DFT results

| Formula | Symmetry | System | Method | Remark | Result | lab value |
|---|---|---|---|---|---|---|
| KAu2Ga2 | Pmmn | - | DFT-r2SCAN | - | ΔH_f -0.32 eV atom⁻¹ | - |
| Eu3Pt7B2 | R-3m | - | DFT-PBE | - | ρ_calc 14.74 g/cm3; ΔE vs. competing phases -20 meV/atom; cohesive energy E_c 5.61 eV atom⁻¹; electronic density of states at the Fermi level N(E_F) 0.84 per eV per atom | - |
| YSbAs | P-1 | - | DFT-r2SCAN | - | ρ_calc 6.20 g/cm3; ΔE vs. competing phases 310 meV/atom; cohesive energy E_c 4.08 eV atom⁻¹; electronic density of states at the Fermi level N(E_F) 0.23 per eV per atom | - |
| Bi4Te3S3 | R3m | - | r2SCAN+D4 | - | ρ_calc 7.14 g/cm3; ΔE vs. competing phases 14 meV/atom | - |
| Tl3Mn4F13 | I4/mmm | - | DFT-HSE06 | - | calculated energy gap 0.15 eV | - |
| Ba2MnTcO6 | P63/mmc | - | r2SCAN+U | - | net magnetization 0.00 μ_B/atom | - |
| CaFeO3 | R3 | - | DFT-r2SCAN | - | ΔH_f -2.17 eV atom⁻¹ | - |
| Cu2WS4 | I-42m | - | DFT-HSE06 | - | calculated energy gap 2.50 eV | band gap 2.1 eV (powder, diffuse reflectance) |
| NaBO2 | R-3c | - | the RPA on formation and cohesion (on PBEsol's orbitals) | - | cohesive energy E_coh from ACFDT-RPA 5.28 eV atom⁻¹; E_f (RPA) -2.45 eV atom⁻¹ | formation enthalpy -975.7 kJ/mol, or -2.528 eV/atom (298 K) |
| NaTlS2 | I4/mcm | element: Na | r2SCAN, harmonic | - | r2SCAN wavenumber of the lowest Γ-point optical phonon (negative when imaginary) 21 1/cm; largest vibrational wavenumber at the Brillouin-zone centre (r2SCAN, LO shift omitted) 316 1/cm; min. cell-doubling phonon freq. (r2SCAN, imaginary as negative) 15 1/cm; max. imag. phonon freq. (r2SCAN, listed as negative, 0 if none) 0 1/cm; r²SCAN maximum phonon frequency ω_max 316 1/cm; average phonon frequency ⟨ω⟩ calculated with r2SCAN 143 1/cm | - |
| GeS2 | I-42d | - | DD-RSH-CAM with spin-orbit coupling | - | calculated energy gap 4.40 eV | GeS2 (amorphous): optical gap 3.2 eV (298 K, approximate) |
| InVO4 | Cmcm | - | r2SCAN+U | - | mean atomic volume 13.6 A^3/atom | volume 13.53 Å³/atom (diffraction) |
| LiB3O5 | P21 | - | DFT-PBE | - | mean atomic volume 7.5 A^3/atom | LiB3O5 (Pna21): volume 8.91 Å³/atom (273 K, diffraction) |
| GdAl2Si2C4 | P-3m1 | - | DFT-r2SCAN | - | ΔH_f -0.22 eV atom⁻¹ | - |
| C2H7As | P-1 | - | r2SCAN+D4 | - | mean atomic volume 10.2 A^3/atom | - |
| Li3Fe5S8 | P-4 | - | r2SCAN+rVV10 | - | calculated energy gap 0.11 eV | - |
| Na2BeSi3 | Pmma | - | r2SCAN+rVV10 | - | mean atomic volume 20.1 A^3/atom | - |
| LiRhPtAs | P4/nmm | - | the learned potential PET-MAD, at its own relaxed structure and not DFT's | - | MLIP-relaxed volume 13.55 A^3/atom; MLFF-predicted E_form after MLFF relaxation -0.522 eV atom⁻¹; MLIP energy above competing phases (MLIP-relaxed structures) 104 meV/atom | - |
| pyrochlore Tm2Mn2O7 | - | - | r2SCAN+U | 4f moments left out | net magnetization 0.55 μ_B/atom | saturation moment per atom 0.8636 μB (powder, 5 K, magnetization versus field) |
| Sr3SeCl4 | R-3m | - | DFT-PBE | - | net magnetization 0.00 μ_B/atom | - |
| Mn3AgC | Pm-3m | - | DFT-r2SCAN | - | ferromagnetic stabilization energy relative to the lowest competing magnetic order -32 meV per magnetic atom | - |
| ScF3 | Pm-3m | - | DD-RSH-CAM | - | calculated energy gap 14.09 eV | - |
| AcPd2 | I41/amd | - | DFT-r2SCAN | - | ρ_calc 9.93 g/cm3; ΔE vs. competing phases 50 meV/atom; cohesive energy E_c 4.69 eV atom⁻¹; electronic density of states at the Fermi level N(E_F) 0.53 per eV per atom | - |
| CrV2O6 | Pc | - | DFT-r2SCAN | - | ΔH_f -2.52 eV atom⁻¹ | - |
| Na2GdBiTe4 | Cccm | - | r2SCAN+rVV10 | - | ρ_calc 6.06 g/cm3; cohesive energy E_c 3.46 eV atom⁻¹ | - |
| Li3LaSb2 | P-3m1 | spin polarisation off | r2SCAN+rVV10 | - | elastic shear modulus 33.4 GPa; Young modulus 80.1 GPa | - |
| EuNi2Pt3H3 | P6mm | - | DFT-r2SCAN | - | ΔH_f -0.36 eV atom⁻¹ | - |
| ZnIn2S4 | Imma | - | DFT-HSE06 | - | calculated energy gap 1.75 eV | ZnIn2S4 (phase not stated): band gap 2.59 eV |
| Ba2FeUO6 | Fm-3m | - | r2SCAN+U | - | mean atomic volume 14.7 A^3/atom | volume 14.61 Å³/atom (diffraction) |
| Sr2CaBr6 | Pnnm | - | r2SCAN+rVV10 | - | ΔE vs. competing phases 38 meV/atom | - |
| PdICl | Pc | - | r2SCAN+rVV10 | - | mean atomic volume 27.1 A^3/atom | - |
| Cs3AgSi5 | Imm2 | - | DFT-r2SCAN | - | mean atomic volume 35.7 A^3/atom | - |